DFT results

| formula | space group | system | theory | computed band gap [eV] | experiment |
|---|---|---|---|---|---|
| magnesium zinc telluride (MgZn3Te4) | I-42m | - | r²SCANh | 2.5 | MgZn3Te4 (alloy, F-43m): band gap 2.4 eV (UV-vis-NIR transmittance) |
| gallium chromium nitride (Ga35CrN36) | Cm | - | r²SCAN | 0.5 | - |
| NaGe3P3 | Pmc2_1 | - | r²SCAN | 1.4 | band gap 2.06 eV (powder, diffuse reflectance) |
| Zr4BN2 | Cmcm | - | r²SCAN+rVV10 | 0.0 | - |
| C2N2 | Pbca | - | HSE06 | 6.2 | - |
| zinc indium aluminum oxide (ZnInAlO4) | Cmcm | - | DD-r²SCANH with spin-orbit coupling | 4.7 | - |
| corundum-type gallium oxide | - | - | DD-RSH-CAM with spin-orbit coupling | 5.9 | band gap 5.1 eV (α, corundum) |
| Cd4SeS3 | Pmn2_1 | - | DD-RSH-CAM with spin-orbit coupling | 2.6 | - |
| Ca2SeS | I-42d | - | HSE06 | 4.2 | - |
| silver magnesium gallium sulfide (AgMg2GaS4) | Pmn2_1 | - | HSE06 | 3.4 | - |
| vanadium molybdenum oxide (V2Mo2O11) | C2/c | - | r²SCAN+U | 2.5 | - |
| LiMgSb | P63mc | - | HSE06 | 1.6 | - |
| RhAs | Pnma | - | r²SCAN+rVV10 | 0.0 | band gap 0 eV (B31, a metal, no gap) |
| lanthanum bismuth titanium oxide (La24BiTi7O48) | Cm | - | HSE06 | 0.0 | - |
| barium scandium oxide (Ba2Sc2O5) | Ima2 | - | HSE06 | 4.3 | - |
| potassium gold silicide (K3AuSi4) | Pmmn | - | r²SCAN | 0.9 | - |
| thorium zirconium carbide (ThZrC2) | R-3m | - | r²SCAN | 0.0 | - |
| BiScTe3 | R3m | start: r²SCAN | GW (G0W0@r²SCAN) | 1.5 | - |
| Y3IrO6 | R-3 | - | HSE06 | 3.9 | - |
| FeAl6 intermetallic | Cmcm | - | revTPSS | 0.0 | - |
| KLaGeS4 | P2_1 | - | HSE06 | 3.5 | band gap 3.4 eV (monoclinic) |
| Cu2Al2Se3S | C2 | - | HSEsol | 2.5 | - |
| lithium copper telluride (LiCuTe) | F-43m | - | HSE06 | 2.0 | - |
| CsCl-type thallium iodide | Pm-3m | - | an optimally tuned hybrid with spin-orbit coupling | 1.7 | TlI (Cmcm): band gap 2.8 eV |
| CdIn4P4S | R3m | - | HSE06 | 1.3 | - |
| Cd3In2S6 | P3m1 | - | G0W0 with spin-orbit coupling | 1.7 | - |
| In8Sb(AsF6)7F6 | R-3 | - | HSE06 | 4.3 | - |
| Mg5Ta4O15 | P-3c1 | - | r²SCAN | 3.4 | - |
| CuPt-ordered GaAlAs2 | R3m | - | HSE06 | 1.7 | - |
| BaAlF5 | P212121 | - | DD-r²SCANH with spin-orbit coupling | 13.5 | - |
| Hg4I7Br | P-1 | - | HSE06 | 2.0 | - |
| kesterite CuZn2InS4 | - | - | DD-r²SCANH with spin-orbit coupling | 2.2 | - |